Computed values

## ZrAuAl2 (P4/mmm, tetragonal)
DFT (PBEsol) results
remark: without LO-TO splitting
ω_max(Γ): 324 cm⁻¹

## SrAuGaN (P4/nmm, tetragonal)
DFT (PBEsol) results
remark: without LO-TO splitting
ω_max(Γ): 740 cm⁻¹

## davemaoite (CaSiO3) (Pm-3m, cubic)
DFT-LDA results
remark: without LO-TO splitting
ω_max(Γ): 768 cm⁻¹

## Zr2PdAl3 (R-3m, rhombohedral), uniaxially strained by +3% along [1-100]
r2SCAN meta-GGA results
remark: without LO-TO splitting
ω_max(Γ): 434 cm⁻¹

## zinc-blende BP (F-43m), +1.5% shear strain between [110] and [001]
DFT (PBEsol) results
remark: without LO-TO splitting
ω_max(Γ): 818 cm⁻¹
measured: unstrained BP (zinc blende, F-43m): highest zone-centre phonon = 794 cm⁻¹ (300 K, Raman scattering)

## BSi2As (I-42d, tetragonal), +1.5% biaxial strain in (001), no Poisson relaxation
SOGGA results
remark: without LO-TO splitting
ω_max(Γ): 724 cm⁻¹

## Cd3Hg2Se5 (I-4m2)
PET-OMat-S (machine-learned potential) results
remark: without LO-TO splitting
ω_max(Γ): 178 cm⁻¹

## ordered Sn0.5Si0.5O2 (I-4, tetragonal)
DFT (PBEsol) results
remark: without LO-TO splitting
ω_max(Γ): 938 cm⁻¹

## BaAuSn (P63/mmc)
HSE06 hybrid DFT results
remark: without LO-TO splitting
ω_max(Γ): 147 cm⁻¹

## NbPd2 (Immm)
PET-OMat-S (machine-learned potential) results
remark: without LO-TO splitting
ω_max(Γ): 186 cm⁻¹

## Mg2TiGeO6 (C2/m, monoclinic)
rigid-ion Morse (force field) results
remark: without LO-TO splitting
ω_max(Γ): 834 cm⁻¹

## GaAl5N3As3 (P3m1, trigonal)
PET-OMAD-S (machine-learned potential) results
remark: without LO-TO splitting
ω_max(Γ): 634 cm⁻¹

## FeSi2 (P4/mmm, tetragonal), (001) plane strained biaxially by -0.8%
DFT (PBEsol) results
remark: without LO-TO splitting
ω_max(Γ): 554 cm⁻¹

## KAgZn3O4 (Cm, monoclinic), +2.4% biaxial strain in (010), no Poisson relaxation
r2SCAN meta-GGA results
remark: without LO-TO splitting
ω_max(Γ): 565 cm⁻¹

## PbHgS2 (P3m1, trigonal), at the lattice parameters of CdHgS2
DFT (PBEsol) results
remark: without LO-TO splitting
ω_max(Γ): 325 cm⁻¹

## NbAs (I4_1md, tetragonal), +2.4% biaxial strain in (100), no Poisson relaxation
r2SCAN meta-GGA results
remark: without LO-TO splitting
ω_max(Γ): 251 cm⁻¹
measured: unstrained NbAs (body-centred tetragonal, non-centrosymmetric (C4v), I41md): highest zone-centre phonon = 275 cm⁻¹ (single crystal, 300 K, Raman spectroscopy)

## ZrTi3Mo6Cr2 (R3m, rhombohedral), at the lattice parameters of Hf3ZrMo6Cr2
r2SCAN meta-GGA results
remark: without LO-TO splitting
ω_max(Γ): 320 cm⁻¹

## RbLiGeF6 (P312)
DFT (PBEsol) results
remark: without LO-TO splitting
ω_max(Γ): 585 cm⁻¹

## GaAl2NP2 (Imm2), at 3 GPa
r2SCAN meta-GGA results
remark: without LO-TO splitting
ω_max(Γ): 728 cm⁻¹

## NiCuAl2 (R3m, rhombohedral)
HSE06 hybrid DFT results
remark: without LO-TO splitting
ω_max(Γ): 333 cm⁻¹

## Tl2MgSiS4 (I-42m, tetragonal)
DFT (PBEsol) results
remark: without LO-TO splitting
ω_max(Γ): 499 cm⁻¹

## MgHg3RhNi (C2/m), at 8 GPa
r2SCAN meta-GGA results
remark: without LO-TO splitting
ω_max(Γ): 350 cm⁻¹

## ordered Rb0.5K0.5O3 (C2/m, monoclinic)
r2SCAN meta-GGA results
remark: without LO-TO splitting
ω_max(Γ): 1360 cm⁻¹

## K3As (P6_3/mmc, hexagonal)
DFT (PBEsol) results
remark: without LO-TO splitting
ω_max(Γ): 140 cm⁻¹

## CaInAlGe2 (P3m1, trigonal)
PET-OMAD-S (machine-learned potential) results
remark: without LO-TO splitting
ω_max(Γ): 265 cm⁻¹

## V3S2 (I4/mmm, tetragonal), external pressure of 3 GPa
r²SCAN+D3(BJ) results
remark: without LO-TO splitting
ω_max(Γ): 421 cm⁻¹

## Heusler ScPd2In
HSE06 hybrid DFT results
remark: without LO-TO splitting
ω_max(Γ): 210 cm⁻¹

## FrRb2TaO4 (I-42m, tetragonal), (001) plane strained biaxially by +1%
r2SCAN meta-GGA results
remark: without LO-TO splitting
ω_max(Γ): 829 cm⁻¹

## SrCaSb2O4Cl2 (Amm2)
DFT-LDA results
remark: without LO-TO splitting
ω_max(Γ): 593 cm⁻¹

## RbMgCl3 (Pm-3m), +0.5% biaxial strain in the (110) plane
PET-OMAD-S+D3(BJ) (machine-learned potential) results
remark: without LO-TO splitting
ω_max(Γ): 307 cm⁻¹

## CaLiLuIn (F-43m)
DFT (PBEsol) results
remark: without LO-TO splitting
ω_max(Γ): 274 cm⁻¹

## RbCsAuBi (Ama2, orthorhombic)
DFT (PBEsol) results
remark: without LO-TO splitting
ω_max(Γ): 150 cm⁻¹